Simulation summary

Calculations on rock-salt yttrium monoantimonide (Fm3̄m) with PBEsol yield a ⟨vF⟩ of 7.383 10⁵ m/s. Calculations on BaBiS₂F (P4/nmm) (lattice parameters set to SrBiS₂F values) with PBE+D3(BJ) yield a mean NN distance of 2.586 Å and a mean bond length between the Ba site and its 4 nearest neighbours of 2.583 Å. Calculations on a two-dimensional structure of PtO₂ (platinic oxide) with PBEsol yield a lattice constant a of 3.119 Å, a mean NN distance of 2.029 Å, a thickness d from the bottommost to the topmost atom of 1.871 Å, a minimum first-shell distance around Pt of 2.029 Å and a largest Pt–ligand distance in the first coordination shell of 2.029 Å. With PET-OMat-S (machine-learned potential), we obtain for Pt₃NiGe₂Si₂ (Pm) ((001) plane strained biaxially by +1.5%) a V/N of 15.5 Å^3/atom. With PW91, we obtain for BaSb2O6 (P-31m) (+2.4% biaxial strain in the (0001) plane, other dimensions held) a calculated lowest direct band-gap energy E_dir of 2.267 eV. Calculations on SnO₂ (tin(IV) oxide) (Fd3̄m) with rigid-ion Morse (force field) yield a V/N of 29.0 Å^3/atom. In the lab, SnO2 (P42/mnm) shows a volume of 11.91 Å³/atom (diffraction). Calculations on HgZn5Se2Te4 (P3m1) with PBEsol yield a lattice constant a of 4.243 Å, a length of lattice vector c of 20.92 Å, a crystal density of 6.086 g cm⁻³ and a mean NN distance of 2.555 Å. Calculations on Y2Sc2AlN5 (R3m) with PBEsol yield a V/N of 11.8 Å^3/atom. With PBEsol, we obtain for HgMg₂SeTe₂ (P3m1) (+2.4% biaxial (0001) strain at constant perpendicular cell length) (remark: without LO-TO splitting) an ω_max(Γ) of 273 cm^-1. Calculations on CrBr₂ (chromous bromide) (P4₂/mnm) with rev-vdW-DF2 yield a lattice constant a of 6.354 Å, a length of lattice vector c of 3.803 Å, a crystal density of 4.582 g cm⁻³ and a mean NN distance of 2.576 Å. In the lab, CrBr2 (monoclinic, C2/m) shows a density of 4.36 g/cm³. Calculations on Cd₂SeTe (P3m1) with PET-OMat-S (machine-learned potential) (remark: without LO-TO splitting) yield an ω_max(Γ) of 162 cm^-1. Calculations on a two-dimensional structure of ZrSe₂ (zirconium(IV) selenide) with r2SCAN yield a calculated lowest direct band-gap energy E_dir of 1.457 eV.